## cubic europium hexaboride (EuB6) (space group Pm-3m)
LDA results
remark: doubtful
average DOS within approximately ±0.2 eV of the Fermi level: 0.129 states/eV per atom
spin polarization around the Fermi energy: 70.30 %

## trigonal GaAlPSb (space group P3m1)
PBEsol results
incompressibility: 62 GPa

## rhombohedral MgAl2SnO6 (magnesium aluminum tin oxide) (space group R32)
HSE06@PBE results
calculated minimum direct band gap: 3.299 eV

## orthorhombic Ti-Nb-Mo-Al compound Ti2NbMoAl12 (space group Pmmm)
PBEsol results
E_f: -0.4 eV per atom

## hexagonal Pr2Ni12P7 (praseodymium nickel phosphide) (space group P-6)
PBE results
E_f: -0.7 eV per atom

## orthorhombic PbSi3CGe3 (space group Pmm2)
PET-OMAD-S (machine-learned potential) results
V/N: 20 Å³/atom

## SnGe3 (space group P3m1)
r2SCAN+SOC results
remark: doubtful: it includes the strain energy of another functional's geometry
E_f: 0.1 eV per atom

## orthorhombic ZrTi3O8 (zirconium titanium oxide) (space group Cmmm)
B3LYP results
calculated VBM–CBM gap: 3.6 eV

## YCrAsS (space group P4/nmm)
PBEsol results
theoretical density: 5.197 g cm⁻³
average nearest-neighbor distance ⟨d_NN⟩: 2.551 Å
lattice parameter a: 4.441 Å
unit-cell parameter c: 8.033 Å
average distance from the Y site to its 4 nearest neighbors: 2.645 Å

## AuInSSe (space group R3m)
PBE results
average DOS within approximately ±0.2 eV of the Fermi level: 0.495 states/eV per atom
average electron speed at the Fermi level: 5.218 10⁵ m/s

## tetragonal Ti2Pt2GeSi (space group P-4m2), -0.75% biaxial strain in the (001) plane
PBEsol results
perpendicular strain ε_⊥ along the (001) normal: 0.931 %

## ScGa2N3 (space group P3m1)
PBE results
V/N: 13 Å³/atom

## rhombohedral Mn-Fe-Pt-Ni compound MnFe2PtNi12 (space group R-3m)
PET-OMat-S (machine-learned potential) results
remark: without LO-TO splitting
top zone-centre optical mode: 293 cm-1

## Sn2S3Se (space group Cm), at 1.5 GPa
r2SCAN+rVV10 results
remark: doubtful
CBM effective mass: 0.33 mₑ

## monoclinic Fe-Co-Pd-Ni compound Fe2CoPd2Ni3 (space group C2/m), +1.6% biaxial strain in the (010) plane, other dimensions held
EAM (force field) results
strain energy E_s: 6.563 meV atom⁻¹
average in-plane stress (σ_xx + σ_yy)/2 (tensile > 0): 5.147 GPa

## trigonal NbMoSe2S2 (space group P3m1), -0.5% uniaxial strain along [1-100]
PBE+D3(BJ) results
average DOS within approximately ±0.2 eV of the Fermi level: 0.468 states/eV per atom
strain energy E_s: 0.322 meV atom⁻¹
applied uniaxial stress (σ > 0 for tension): -0.830 GPa

## Cu2TlSe2 (space group I4/mmm)
r2SCAN results
average DOS within approximately ±0.2 eV of the Fermi level: 0.451 states/eV per atom

## NbMoCN (space group P3m1)
MACE-MPA-0 (machine-learned potential) results
incompressibility: 322 GPa

## hexagonal Ta2Nb2TiMoN6 (space group P-6)
LDA results
E_f: -1.7 eV per atom

## wurtzite gallium phosphide
PET-MAD-S 1.6+D3(BJ) (machine-learned potential) results
remark: without LO-TO splitting
top zone-centre optical mode: 370 cm-1
experiment: GaP (F-43m): highest zone-centre phonon = 364.8 cm⁻¹ (far-infrared ellipsometry)

## orthorhombic HfZrGe2O8 (space group Pmm2)
PBEsol results
V/N: 10 Å³/atom

## hexagonal indium phosphide (InP) (space group P63mc), on the lattice of InAs
PBEsol results
incompressibility: 37 GPa
experiment: unstrained InP (zincblende, F-43m): bulk modulus = 72.3 GPa

## trigonal MoNb3S4Se4 (space group P3m1)
PBE+D3(BJ) results
remark: doubtful
average DOS within approximately ±0.4 eV of the Fermi level: 0.548 states/eV per atom
spin polarization around the Fermi energy: -1.42 %

## trigonal Sn2Mo2S7Se (space group P3m1)
PET-MAD-S 1.6 (machine-learned potential) results
remark: doubtful: it includes the strain energy of another functional's geometry
E_f: -0.5 eV per atom

## orthorhombic Hf3ZrN2 (hafnium zirconium nitride) (space group Amm2), +1.5% biaxial strain in the (100) plane
SevenNet-l3i5 (machine-learned potential) results
strain energy E_s: 5.958 meV atom⁻¹
average in-plane stress (σ_xx + σ_yy)/2 (tensile > 0): 3.973 GPa

## CoPd (space group Pm), +6.75% shear strain between [001] and [010]
PBEsol results
average nearest-neighbor distance ⟨d_NN⟩: 2.491 Å
shortest Co–neighbor distance in the first coordination shell: 2.418 Å
maximum distance from Co to its first-shell neighbors: 2.818 Å

## tetragonal Sn2ZrTiO6 (tin zirconium titanium oxide) (space group P4mm), at 8 GPa
PBEsol results
V/N: 13 Å³/atom

## cubic diamond (carbon), +1.5% biaxial strain in the (111) plane
AIREBO (force field) results
V/N: 6 Å³/atom
experiment: unstrained C (Fd-3m): volume = 5.67 Å³/atom (323 K, diffraction)

## trigonal W4Se7Te (space group P3m1), +3% biaxial strain in the (0001) plane
SevenNet-0+D3(BJ) (machine-learned potential) results
strain energy E_s: 23.47 meV atom⁻¹
average in-plane stress (σ_xx + σ_yy)/2 (tensile > 0): 5.869 GPa

## trigonal Ga-Al compound GaAl (space group P-3m1)
PBE results
lattice parameter a: 2.919 Å
unit-cell parameter c: 14.39 Å
theoretical density: 4.536 g cm⁻³
average nearest-neighbor distance ⟨d_NN⟩: 2.887 Å
shortest Al–neighbor distance in the first coordination shell: 2.859 Å
maximum distance from Al to its first-shell neighbors: 2.919 Å

## Ni2PtPd (space group Pmmm)
PBE results
V/N: 13 Å³/atom

## monoclinic Mn-Pd compound MnPd (space group C2/m), at 12 GPa
PBEsol results
magnetic moment per atom: 0.0 Bohr magnetons per atom